Crystal; Space group; System; Method; Remark; Result; experimental value
CaPdNiP2; I-4m2; uniaxial ε_[001] = +3.6%, ε⊥ = 0; mTASK; -; DOS within ~0.2 eV of EF 0.428 states/eV per atom; -
Cd2ZnTe3; Cmc2_1; -; DFT (r2SCAN); -; reciprocal of the direction-averaged inverse hole effective mass 0.267 m_0; -
ordered BaZnGe0.5Sn0.5; P-6m2; -; DFT (r2SCAN); doubtful; "e-ph resistivity at 300 K (I ∥ ab) 50.44 μΩ cm; ρph(300 K) along c 168.4 μΩ cm; dimensionless electron–phonon coupling λel-ph 0.202; average distance an electron travels between collisions at 300 K 9.870 nm"; -
BaPb2S3; P-3m1; -; DFT-PBEsol; -; lowest optical phonon frequency at Γ (imaginary shown as negative) 43.25 cm-1; -
HfZr4Cu; P4/mmm; -; DFT (r2SCAN); -; lowest optical phonon frequency at Γ (imaginary shown as negative) 65.49 cm-1; -
Li5Cd4; P-3m1; -; DFT (r2SCAN); -; V/N 18.4 Å3/atom; -
MnBeZn2O4; I-42m; same cell size and shape as MgBeZn2O4; DFT (r2SCAN); -; magnetic moment per atom 0.62 Bohr magnetons per atom; -
YNiAuZn; R3m; biaxially strained by +0.75% in the (0001) plane; hybrid DFT (HSE06); -; lowest optical phonon frequency at Γ (imaginary shown as negative) 87.32 cm-1; -
Li3TaO4; C2/m; biaxially strained by -3% in the (001) plane; DD-PBE0; -; calculated band-gap energy 4.39 eV; unstrained Li3TaO4 (alloy, Fm-3m): band gap 4.65 eV
TeS; P6_3/mmc; -; DFT (LDA); doubtful; mean carrier speed at the Fermi energy 6.419 10⁵ m/s; -
Bi2O3; Fdd2; -; DFT (r2SCAN); doubtful: it relaxed to a cell whose proportions differ from the given one's by over 8%; "lowest optical phonon frequency at Γ (imaginary shown as negative) 14.44 cm-1; average high-frequency dielectric constant 3.968; long-wavelength refractive index n∞ averaged over polarisation directions 1.992"; Bi2O3 (monoclinic, P21/c): refractive index 2.45 (at 589 nm, only one index listed)
Mg2NiO3; Immm; uniaxial ε_[100] = -1.5%, ε⊥ = 0; DFT (r2SCAN); -; magnetic moment per atom 0.00 Bohr magnetons per atom; -
Ti2PtSi2; P4/mbm; -; DFT (r2SCAN); -; V/N 14.7 Å3/atom; -
Cu2HgGeS2Te2; C2; +2% biaxial strain in the (010) plane; DFT-PBEsol; without LO-TO splitting; highest optical phonon frequency at Γ 319 cm-1; -
NbAu3; Pmmn; -; DFT (r2SCAN); -; elastic Debye temperature θD 247.7 K; -
Li3CeBi2; P-3m1; -1.5% biaxial strain in the (10-10) plane; hybrid DFT (HSE06); -; calculated band-gap energy 0.18 eV; -
Rb2PdF5; P4/mmm; pressurized to 2.5 GPa; PET-MAD-S 1.6 (machine-learned potential); -; lowest optical phonon frequency at Γ (imaginary shown as negative) 73.08 cm-1; -
GaSH; P-6m2; -; DFT (r2SCAN); -; "DOS within ~0.2 eV of EF 0.279 states/eV per atom; mean carrier speed at the Fermi energy 7.028 10⁵ m/s"; -
LiYRhSb; F-43m; -; DFT-PBEsol; -; bulk modulus B 107 GPa; -
RbLaSe2; P-3m1; -; G0W0+BSE; doubtful; "exciton binding energy (lowest direct state) 0.547 eV; EX (lowest bright state) 3.538 eV; n_BSE(589 nm) 2.350"; -
zinc-blende CdS; -; uniaxial [111] strain of +0.75%; Stillinger-Weber (force field); -; "energy relative to the unstrained structure 0.485 meV atom⁻¹; σ_uniaxial (tensile > 0) 0.833 GPa"; -
Cu2AlBS4; I-4; biaxially strained by +1.6% in the (001) plane; SevenNet-0 (machine-learned potential); -; "energy relative to the unstrained structure 2.719 meV atom⁻¹; average in-plane stress (tensile positive) 1.630 GPa"; -
beta-InSe; P63/mmc; +1% uniaxial strain along [11-20], other dimensions held; r2SCAN+D4; -; "energy relative to the unstrained structure 0.625 meV atom⁻¹; σ_uniaxial (tensile > 0) 0.664 GPa"; -
MgScHf; P3m1; -; PET-MAD-S 1.6 (machine-learned potential); without LO-TO splitting; highest optical phonon frequency at Γ 224 cm-1; -
ordered Mg0.25Zn0.25Cd0.5Te; Cm; biaxially strained by -1.5% in the (010) plane; TASK; -; calculated band-gap energy 2.37 eV; -
RbCdBiF6; P312; -; hybrid DFT (HSE06); -; calculated smallest direct gap 6.128 eV; -
half-Heusler HfPtGe; F-43m; at 5 GPa; hybrid DFT (HSE06); -; calculated smallest direct gap 2.371 eV; -
HgBe2S2Se; R3m; -; DFT-PBEsol; -; calculated smallest direct gap 0.299 eV; -
Sn7Ge6PbSi2; Pm; -; SevenNet-l3i5 (machine-learned potential); -; bulk modulus B 51 GPa; -
NaAlSe2; C2; uniaxial [010] strain of -1.2%; DFT (r2SCAN); -; static dielectric constant 4.5; -
Ti2Nb2N3; I4/mmm; same cell size and shape as Ti2Mo2N3; DFT (r2SCAN); -; calculated band-gap energy 0.00 eV; -
YNb2Ge2; I4/mmm; -; DFT (LDA); -; lowest optical phonon frequency at Γ (imaginary shown as negative) 138.1 cm-1; -